Calculations on ReW3S8 (space group P-6m2) with PBE+D3(BJ) (remark: doubtful) yield a largest spin moment on one atom of 0.322 μB.

Calculations on sinoite (disilicon dinitride oxide) with DFT (PBEsol) yield a volume of 12.0 Å³/atom. In experiments on it, the volume is 11.81 Å³/atom (diffraction).